Calculated properties

| crystal | space group | system | theory | remark | result | measured |
|---|---|---|---|---|---|---|
| tetragonal Ca<sub>4</sub>Pt<sub>2</sub>FeNiN<sub>2</sub> | I4/mmm, no. 139 | (001)-plane biaxial strain: -1.6% | PBEsol | - | magnetic moment 0.13 Bohr magnetons per atom | - |
| tetragonal HfCoNiSi<sub>2</sub> | I-4m2, no. 119 | - | r2SCAN | - | heat of formation -0.73 eV atom⁻¹ | - |
| monoclinic CsH<sub>2</sub>N | Cm, no. 8 | (100)-plane biaxial strain: +2% | r2SCAN | - | static dielectric constant 31.1 | - |
| Ta2CoRu5 | I4/mmm | at 3 GPa | r2SCAN | - | average volume per atom 14.0 A^3/atom | - |
| NiAl4Sn | P4/mmm | - | HSE06 | - | theoretical band gap 0.00 eV | - |
| tetragonal BaZn<sub>2</sub>AgSi | I4mm, no. 107 | - | PBEsol | - | theoretical band gap 0.00 eV | - |
| tetragonal Al<sub>6</sub>PAs<sub>5</sub> | P-4m2, no. 115 | - | r2SCAN0 | - | theoretical band gap 2.89 eV | - |
| tetragonal MgCd<sub>4</sub>S<sub>5</sub> | I-4m2, no. 119 | - | WC | - | heat of formation -0.82 eV atom⁻¹ | - |
| tetragonal KNbO<sub>3</sub> | - | uniaxial [001] strain of -1.5% | PET-MAD-S 1.6 (machine-learned potential) | without LO-TO splitting | highest phonon wavenumber at q = 0 (without LO–TO splitting) 582 1/cm | unstrained KNbO3 (orthorhombic perovskite, Amm2): highest zone-centre phonon 602 cm⁻¹ (ceramic, 300 K, Raman scattering) |
| hcp Ir | P6<sub>3</sub>/mmc, no. 194 | - | vdW-DF-cx | without LO-TO splitting | highest phonon wavenumber at q = 0 (without LO–TO splitting) 202 1/cm | - |
| In5P2As2Sb | Cm | +1.6% uniaxial strain along [100] | PBEsol | - | minimum optical phonon frequency ω<sub>min</sub> at the Γ point (imaginary modes negative) 39.02 1/cm | - |
| Zr3TaC | Pm-3m | - | TM | - | average volume per atom 18.6 A^3/atom | - |
| Ag4Br2I5Cl | Cm | - | r2SCAN+D3(BJ) | - | heat of formation -0.44 eV atom⁻¹ | - |
| cubic InNbCu<sub>4</sub> | F-43m, no. 216 | - | r2SCAN-L | doubtful: a missing or small moment may come from starting with too little spin, or none | magnetic moment 0.00 Bohr magnetons per atom | - |
| triclinic Si<sub>3</sub>GeN<sub>4</sub>O<sub>2</sub> | P1, no. 1 | - | r2SCAN | - | static dielectric constant 6.7 | - |
| tetragonal HfZrTaCu | I4/mmm, no. 139 | - | rev-vdW-DF2 | - | density of states within about 0.4 eV of the Fermi energy 0.953 states/eV per atom | - |
| monoclinic MgBe<sub>2</sub>Se<sub>2</sub>S | Cc, no. 9 | - | HSE06 | doubtful: it includes the strain energy of another functional's geometry | mixing enthalpy with respect to Cc MgBe<sub>2</sub>Se<sub>3</sub> and Cc MgBe<sub>2</sub>S<sub>3</sub> -7.631 meV/atom | - |
| tetragonal BaMgCuAs<sub>2</sub> | I-4m2, no. 119 | - | PET-OMAD-S (machine-learned potential) | - | average volume per atom 22.2 A^3/atom | - |
| orthorhombic Sc<sub>3</sub>As<sub>2</sub>S | Immm, no. 71 | - | HSE06 | doubtful: the average over energy may be far from the value at the Fermi level itself, and can even change the other way | density of states within about 0.2 eV of the Fermi energy 0.229 states/eV per atom | - |
| MgHf3C4 | Pm-3m | - | PBEsol | without LO-TO splitting | highest phonon wavenumber at q = 0 (without LO–TO splitting) 564 1/cm | - |
| rhombohedral Ca<sub>2</sub>Zn<sub>3</sub>Si | R-3m, no. 166 | - | r2SCAN | - | heat of formation -0.30 eV atom⁻¹ | - |
| tetragonal ScPt<sub>2</sub>Ni | P4/mmm, no. 123 | - | r2SCAN | - | D<sub>calc</sub> 13.90 g/cm³; average distance from each atom to its closest neighbor 2.737 Å; unit-cell parameter a 3.940 Å; cell parameter along the c axis 3.801 Å; mean Sc-site bond distance (CN = 12) 2.754 Å | - |
| SrLaCo2N2 | P-4m2 | - | HSE06 | doubtful: a missing or small moment may come from starting with too little spin, or none | average volume per atom 16.1 A^3/atom | - |
| tetragonal Ti<sub>2</sub>ZnAl | I4/mmm, no. 139 | - | PBEsol | - | room-temperature resistivity 22.2 μΩ·cm | - |